First-principles data

Within r2SCAN, CuHgBe2AlTe5 (C222, No. 21) is found to have a bulk modulus of 54 GPa.
Y7Cu16WO32 (P1) was studied in r2SCAN+U, where its bulk modulus equals 179 GPa.
Within r2SCAN+rVV10, (COS)(CO2)7 (P21, No. 4) is found to have a bulk modulus of 11 GPa.
Within r2SCAN+rVV10, HgZn3S4 (P-43m) is found to have a bulk modulus of 76 GPa.
GaZr2SiTe2 (P-4m2) was studied in r2SCAN, where its bulk modulus equals 40 GPa.
Within r2SCAN, BaSi2S5 (R-3c) is found to have a bulk modulus of 33 GPa.
Within r2SCAN, Nb6AsSeS6 (Pm, No. 6) is found to have a bulk modulus of 93 GPa.
NaAl3Ge (P4/nmm, No. 129) was studied in r2SCAN+rVV10, where its bulk modulus equals 56 GPa.
Within r2SCAN+rVV10, Na2Pb(OH)6 (R-3, No. 148) is found to have a bulk modulus of 36 GPa.
Within r2SCAN+rVV10, Cu2SiSe3 (Cc, No. 9) is found to have a bulk modulus of 76 GPa.
Within r2SCAN, Ba3GeO4 (R3m) is found to have a bulk modulus of 65 GPa.
Within r2SCAN+U+rVV10, FePO4 (P-1) is found to have a bulk modulus of 42 GPa. As measured, FePO4 (P3121) has a bulk modulus of 24.2 GPa (high-pressure neutron powder diffraction).
Ti2NbSi6 (P6222) was studied in r2SCAN, where its bulk modulus equals 162 GPa.
AlZr2O4(AsO4) (I-4, No. 82) was studied in r2SCAN, where its bulk modulus equals 223 GPa.
Au4AlO2 (R-3m, No. 166) was studied in r2SCAN, where its bulk modulus equals 172 GPa.
Y5Os3 (P4/ncc, No. 130) was studied in r2SCAN, where its bulk modulus equals 91 GPa.